DFT results

optB86b-vdW gives monoclinic niobium molybdenum arsenide NbMo3As4 (Pm) ((001) plane strained biaxially by +1%) a density of states N(E) averaged over approximately EF ± 0.2 eV of 0.565 states/eV per atom.

LDA gives ScSb3Se3Te3 (Cm) (at 1 GPa) an average volume per atom of 27.5 Å3/atom.

PBEsol gives hexagonal La-Au-In compound LaAuIn (P-62m) an average volume per atom of 24.5 Å3/atom. Measurements on it find a volume of 24.79 Å³/atom (diffraction).

rSCAN predicts that tetragonal hafnium germanide Hf3Ge2 (P4/mbm) (remark: doubtful: it includes the strain energy of another functional's geometry) has a formation enthalpy of -0.77 eV/atom.

LDA gives La3Y3TaNbSe14 (P1) a calculated minimum vertical band gap of 0.683 eV.

PET-OMat-S (machine-learned potential) predicts that orthorhombic barium zirconium titanium oxide Ba3ZrTi2O9 (Cmm2) ((100) plane strained biaxially by +0.8%) has an average volume per atom of 14.2 Å3/atom.

GFN1-xTB (tight binding) gives trigonal hafnium niobium sulfide HfNb3S8 (P-3m1) (remark: doubtful: it relaxed to a cell whose proportions differ from the given one's by over 8%) a calculated bandgap energy of 0.00 eV.

PBE predicts that antiperovskite Co3InN (uniaxial strain ε = -2% along [111]) has a lattice parameter a of 3.844 Å, a density of 8.941 g cm⁻³, an average nearest-neighbor distance ⟨dNN⟩ of 2.076 Å, a shortest N–neighbor distance in the first coordination shell of 1.922 Å, a longest N–neighbour distance in the first coordination sphere of 1.922 Å and a ⟨ε⊥⟩ of 0.636 %. As measured, unstrained Co3InN (Pm-3m) has a = 3.854 Å (powder diffraction).

GFN1-xTB (tight binding) gives rhombohedral Ga2Al2BP5 (R3m) (-4.5% strain along the [11-20] axis, no transverse cell relaxation) an E_strain of 18.30 meV/atom and a longitudinal stress in uniaxial tension (+) or compression (−) of -6.882 GPa.

PET-OMAD-S (machine-learned potential) predicts that fluorite-type PtAl2 ((001) plane strained biaxially by -2%) (remark: without LO-TO splitting) has a highest optical phonon frequency at Γ of 317 1/cm.

SevenNet-l3i5+D3(BJ) (machine-learned potential) predicts that orthorhombic ZnSiO3 (Imm2) has a formation enthalpy of -2.14 eV/atom. As measured, ZnSiO3 (phase not stated) has a formation enthalpy of -1260 kJ/mol (298 K).

PBE gives a two-dimensional crystal of calcium cadmium chloride CaCdCl4 (uniaxially strained in-plane by -1.5%, normal to a shortest lattice vector) an electron affinity of 3.99 eV.

GW (G₀W₀@PBEsol) predicts that cubic LaAlO3 (Pm-3m) (-2% biaxial strain in the (111) plane) has a calculated minimum vertical band gap of 4.960 eV. When unstrained LaAlO3 (R-3c) is measured, the band gap is 5.6 eV (single crystal, optical measurement).

PBE gives orthorhombic Y-V-Al compound YV5Al7 (Imm2) a highest spin magnetic moment among all atomic sites of 0.000 Bohr magnetons.

PBEsol gives rhombohedral Al2PSb (R3m) ((10-10) plane strained biaxially by -1.5%) an E_strain of 4.694 meV/atom and an avg. in-plane stress (+ = tension) of -2.027 GPa.

HSE03 gives trigonal AlBP2 (P3m1) a calculated minimum vertical band gap of 1.815 eV.